DFT results

compound & space group & case & theory & result & experiment \\
\hline
LiNa3B4C4 & P-6m2 & - & HSE06 & calculated minimum vertical band gap 1.738 eV & - \\
C7H4Br2O & P2_1/m & under biaxial strain of +1.5% in the (010) plane & r2SCAN+D3(BJ) & atomic volume 13.0 Å³ per atom & unstrained C7H4Br2O (P21/m): volume 12.96 Å³/atom (123 K, diffraction) \\